## Ag3Mn2O6Pd in C2/m
PBE+U results
unit cell dimension a: 5.720 Å
b lattice parameter: 8.984 Å
cell length c: 6.410 Å
conventional unit-cell parameter β: 102.3 degrees

## Co6Ge6Zr in P6/mmm, (0001)-plane biaxial strain: +3%, cell clamped out of plane
LDA results
density of states within about 0.4 eV of the Fermi energy: 0.795 states/eV per atom
elastic strain energy: 28.62 meV per atom
direction-averaged in-plane stress σip (positive for tension): 11.16 GPa

## AuPd2 in Cmcm
EAM (force field) results
atomic volume: 15 Å^3/atom

## WNbTe4 in P-6m2
rev-vdW-DF2 results
C33: 46.63 GPa
C44: 19.69 GPa
Poisson's ratio νH in the Hill approximation: 0.226

## wurtzite BeTe in P63mc
LDA results
remark: without LO-TO splitting
highest-frequency Γ mode without LO–TO splitting: 518 cm⁻¹
lab value: BeTe (F-43m): highest zone-centre phonon = 461 cm⁻¹ (film, Raman scattering)

## wolframite-type MgWO4 in P2/c, +1.6% biaxial strain in the (100) plane, other dimensions held
PBEsol results
average nearest-neighbor distance ⟨dNN⟩: 1.892 Å
minimum first-shell distance around W: 1.809 Å
longest W bond length in the first coordination shell: 2.138 Å

## CeH6La in R-3m, -2.4% equibiaxial strain in (11-20)
PET-OMat-S (machine-learned potential) results
atomic volume: 10 Å^3/atom

## FeMnNi6 in P4/mmm
r2SCAN results
remark: doubtful: it includes the strain energy of another functional's geometry
ΔHf: -0.2 eV per atom

## Ge3SiO8 in C2/m, -1.6% uniaxial strain along [001]
PET-OMAD-S+D3(BJ) (machine-learned potential) results
atomic volume: 9 Å^3/atom

## O2Ti(B) in C2/m
LDA results
atomic volume: 12 Å^3/atom
lab value: TiO2 (P42/mnm): volume = 10.39 Å³/atom (300 K, diffraction)

## ordered Sn0.5Ge0.5Te, two-dimensional crystal, in-plane εxx = εyy = +1%
PET-MAD-S 1.6 (machine-learned potential) results
remark: doubtful: it relaxed to a cell whose proportions differ from the given one's by over 8%
elastic strain energy: 1.303 meV per atom
mean in-plane 2D stress (positive = tensile): 0.402 N/m

## ordered Mg0.5Zn0.5O in P3m1, -3.6% equibiaxial strain in (0001)
PET-OMat-S (machine-learned potential) results
atomic volume: 12 Å^3/atom

## ZnTe in P6422
r2SCAN results
energy relative to zinc blende: 164.6 meV per atom

## MgZn5O6 in Cm, -2% uniaxial strain along [100]
PBEsol results
longest Zn bond length in the first coordination shell: 1.988 Å
strain averaged over the two transverse directions: 0.712 %

## Hf3S2Se3Te in P3m1, +2.4% equibiaxial strain in (0001)
rev-vdW-DF2 results
density of states within about 0.2 eV of the Fermi energy: 0.100 states/eV per atom
elastic strain energy: 10.77 meV per atom
direction-averaged in-plane stress σip (positive for tension): 2.995 GPa

## HfNb3 in P4/mmm
PET-OMat-S (machine-learned potential) results
remark: without LO-TO splitting
highest-frequency Γ mode without LO–TO splitting: 185 cm⁻¹

## Zn2SnGeO6 in R3
rigid-ion Morse (force field) results
bulk modulus B0: 210 GPa

## ordered Sn0.5Ge0.5S in Cm
GW (G0W0@PBE) results
calculated band gap Eg: 0.3 eV

## GaLaPb in P6_3/mmc
rev-vdW-DF2 results
calculated band gap Eg: 0.0 eV

## half-Heusler HfNiSi, uniaxially strained by +0.75% along [001]
RPBE results
minimum optical phonon frequency ω_min at the Γ point (imaginary modes negative): 228.5 cm⁻¹

## Ruddlesden-Popper O4Sr2Ti in I4/mmm
PET-OMat-S (machine-learned potential) results
atomic volume: 14 Å^3/atom
lab value: volume = 13.58 Å³/atom (diffraction)

## 3R-MoSSe in R3m
HSE06@PBE results
calculated band gap Eg: 1.1 eV
lab value: MoSSe (P3m1): optical gap = 1.68 eV (film, 1 layer, photoluminescence)

## Bi3O7Ta in P-1
SevenNet-0+D3(BJ) (machine-learned potential) results
isotropic shear modulus μ (Hill approximation): 42.69 GPa
VRH-averaged elastic modulus E: 112.2 GPa
Poisson's ratio νH in the Hill approximation: 0.314
polycrystalline longitudinal sound velocity: 4.091 km/s
polycrystalline transverse sound velocity: 2.132 km/s
Debye temperature derived from elastic moduli: 289.4 K

## KNaSe in P4/nmm
r2SCAN results
remark: without LO-TO splitting
highest-frequency Γ mode without LO–TO splitting: 195 cm⁻¹

## Zr5CuPb3 in P63/mcm, -0.5% biaxial strain in the (10-10) plane
EAM (force field) results
elastic strain energy: -1.097 meV per atom
direction-averaged in-plane stress σip (positive for tension): 1.077 GPa

## C2N3Zr5 in C2/m, uniaxially strained by +1.5% along [100]
r²SCAN+rVV10 results
density of states within about 0.2 eV of the Fermi energy: 0.270 states/eV per atom

## CuO2Zn in P-4m2, at 4 gigapascals
PBEsol results
calculated band gap Eg: 0.0 eV

## IrCu in P-6m2
PBE results
density of states within about 0.2 eV of the Fermi energy: 1.199 states/eV per atom
mean Fermi velocity ⟨vF⟩: 3.004 10⁵ m/s

## Al2S3 in Cc, using the Ga2S3 cell parameters
PBEsol results
minimum optical phonon frequency ω_min at the Γ point (imaginary modes negative): 73.03 cm⁻¹
relative permittivity εr (electronic contribution, averaged over directions): 5.127
direction-averaged n(0): 2.264

## pyrochlore Lu2O7Ti2
PBE results
atomic volume: 12 Å^3/atom

## FePSe3 in R-3
LDA results
remark: doubtful
density of states within about 0.2 eV of the Fermi energy: 0.586 states/eV per atom

## Ga4AlP5 in I-4m2
HSEsol results
calculated direct band gap: 2.219 eV